Q: What does DFT (PBEsol) give for HfZrTi2O8 (space group Cm, No. 8) (remark: doubtful: this method may have relaxed the cell to another structure than the given one)?
A: The hole effective mass mh* harmonically averaged over directions is 2.852 m_e.

Task: estimate the DFT (PBE) result for CsRbPtCl6 (space group F-43m, No. 216).
Answer: hole effective mass mh* harmonically averaged over directions 3.422 m_e

Q: What does GLLB-SC give for ZrSn2S6 (space group C2/m, No. 12) (-1.5% equibiaxial strain in (001))?
A: The hole effective mass mh* harmonically averaged over directions is 0.807 m_e.

Task: estimate the DFT (PBE) result for YInN2 (space group R-3m, No. 166).
Answer: hole effective mass mh* harmonically averaged over directions 0.630 m_e

Q: What does DFT (PBEsol) give for HfZr3O8 (space group C2/c, No. 15) (remark: doubtful)?
A: The hole effective mass mh* harmonically averaged over directions is 1.619 m_e.

Task: estimate the DFT (PBE) result for GeHf2O6 (space group C222) (-2% biaxial strain in the (100) plane) (remark: doubtful).
Answer: hole effective mass mh* harmonically averaged over directions 2.734 m_e

Task: estimate the PBEsol+D3(BJ) result for In3BP4 (space group P-43m, No. 215).
Answer: hole effective mass mh* harmonically averaged over directions 0.456 m_e, Hill shear modulus 40.76 GPa, VRH Young's modulus 105.4 GPa, elastic modulus C11 121.7 GPa and elastic modulus C12 66.61 GPa

Task: estimate the DFT (PBEsol) result for Pb2TiSnO6 (space group P4mm) (+1.2% biaxial strain in the (110) plane).
Answer: hole effective mass mh* harmonically averaged over directions 0.666 m_e, E_strained − E_unstrained 2.354 meV/atom and average of the two in-plane principal stresses (tension taken as positive) 2.665 GPa

Task: estimate the DFT (PBEsol) result for Ba2ZrPbO6 (space group P4/mmm) (-1.5% uniaxial strain along [001]) (remark: doubtful).
Answer: hole effective mass mh* harmonically averaged over directions 0.603 m_e

Task: estimate the DFT (PBE) result for Ba2ZrTiO6 (space group Amm2) (+3% biaxial strain in the (001) plane).
Answer: hole effective mass mh* harmonically averaged over directions 1.316 m_e, E_strained − E_unstrained 21.92 meV/atom and average of the two in-plane principal stresses (tension taken as positive) 7.554 GPa

Task: estimate the rev-vdW-DF2 result for MgGeO2 (space group C2/m, No. 12).
Answer: hole effective mass mh* harmonically averaged over directions 0.691 m_e

Task: estimate the SCAN result for YLuAl2O6 (space group P-3m1) (+3.6% uniaxial strain along [0001]).
Answer: hole effective mass mh* harmonically averaged over directions 1.319 m_e, E_strained − E_unstrained 7.517 meV/atom and axial stress under uniaxial loading (tensile positive) 6.141 GPa

Task: estimate the DFT-LDA result for Y2Al5N7 (space group R-3m) (on the lattice of Y2Sc5N7).
Answer: hole effective mass mh* harmonically averaged over directions 0.386 m_e

Q: What does DFT (PBE) give for gamma-trigermanium tetranitride (space group Fd-3m, No. 227) (under 6 GPa pressure) (remark: doubtful)?
A: The hole effective mass mh* harmonically averaged over directions is 0.875 m_e.

Q: What does DFT (PBE) give for clinopyroxene magnesium metagermanate (ε_[001] = +4.5%, uniaxial)?
A: The hole effective mass mh* harmonically averaged over directions is 2.232 m_e, the E_strained − E_unstrained is 13.16 meV/atom and the axial stress under uniaxial loading (tensile positive) is 8.542 GPa.

Task: estimate the DFT (PBE) result for TlPbI3 (space group Pm-3m) (at 6 GPa).
Answer: hole effective mass mh* harmonically averaged over directions 0.038 m_e

Task: estimate the r2SCAN meta-GGA result for a sheet of GeS (germanium(II) sulfide) (strained +2.4% along both in-plane axes).
Answer: hole effective mass mh* harmonically averaged over directions 0.667 m_e, E_strained − E_unstrained 6.480 meV/atom and average in-plane stress (tensile positive) 1.076 N/m

Task: estimate the DFT-LDA result for LaBiAl2O6 (space group P4/nbm, No. 125).
Answer: hole effective mass mh* harmonically averaged over directions 1.019 m_e

Q: What does rev-vdW-DF2 give for Ta2O5 (ditantalum pentoxide) (space group Cmmm, No. 65) (-1% equibiaxial strain in (001))?
A: The hole effective mass mh* harmonically averaged over directions is 1.996 m_e, the E_strained − E_unstrained is 5.191 meV/atom and the average of the two in-plane principal stresses (tension taken as positive) is -6.192 GPa.

Q: What does AM05 give for Ge3Si3N8 (space group R3, No. 146) ([0001], [11-20] shear strain component = +4.5%) (remark: doubtful)?
A: The hole effective mass mh* harmonically averaged over directions is 1.221 m_e.

Q: What does SCAN give for ScAlO3 (scandium orthoaluminate) (space group R3c, No. 161)?
A: The hole effective mass mh* harmonically averaged over directions is 1.106 m_e.

Q: What does DFT (PBEsol) give for Sc2InAlO6 (space group R3) (+1% biaxial strain in the (0001) plane) (remark: doubtful)?
A: The hole effective mass mh* harmonically averaged over directions is 1.721 m_e.

Task: estimate the rev-vdW-DF2 result for Hf2ZrS3Se3 (space group P3m1, No. 156) (+1.5% biaxial (0001) strain at constant perpendicular cell length).
Answer: hole effective mass mh* harmonically averaged over directions 0.257 m_e, E_strained − E_unstrained 4.683 meV/atom and average of the two in-plane principal stresses (tension taken as positive) 2.171 GPa

Q: What does PBEsol+D3 give for rutile magnesium difluoride (space group P4_2/mnm, No. 136) (ε_[110] = -0.8%, uniaxial)?
A: The hole effective mass mh* harmonically averaged over directions is 2.900 m_e, the E_strained − E_unstrained is 0.575 meV/atom and the axial stress under uniaxial loading (tensile positive) is -1.631 GPa.

Q: What does DFT (PBEsol) give for Sc2Ga2SbN5 (space group I-4m2) (remark: doubtful: the gap is so narrow that the bands may be inverted)?
A: The hole effective mass mh* harmonically averaged over directions is 1.448 m_e.

Task: estimate the GLLB-SC result for WMo3S8 (space group Pmm2, No. 25).
Answer: hole effective mass mh* harmonically averaged over directions 0.791 m_e

Q: What does DFT (PBEsol) give for bridgmanite (magnesium metasilicate)?
A: The hole effective mass mh* harmonically averaged over directions is 1.401 m_e.

Q: What does DFT (PBE) give for MgCd2Zn3O6 (space group R3)?
A: The hole effective mass mh* harmonically averaged over directions is 0.435 m_e.

Q: What does r²SCAN+rVV10 give for MnO2 (space group P42nm) (at 8 GPa)?
A: The hole effective mass mh* harmonically averaged over directions is 1.668 m_e and the largest on-site spin moment is 2.665 μB.
Experimentally, MnO2 (P42/mnm) at ambient pressure has an ordered moment of 2.34 μB (for Mn).

Task: estimate the r²SCAN+rVV10 result for InGaSe2 (space group R3m, No. 160).
Answer: hole effective mass mh* harmonically averaged over directions 0.234 m_e

Q: What does DFT (PBEsol) give for Cu2InGaO4 (space group C2/m, No. 12) (remark: doubtful)?
A: The hole effective mass mh* harmonically averaged over directions is 2.831 m_e.

Task: estimate the r²SCAN+D3(BJ) result for W2Mo2S3Se5 (space group Cm, No. 8) (+2% equibiaxial strain in (100)).
Answer: hole effective mass mh* harmonically averaged over directions 0.736 m_e, E_strained − E_unstrained 11.71 meV/atom and average of the two in-plane principal stresses (tension taken as positive) 4.783 GPa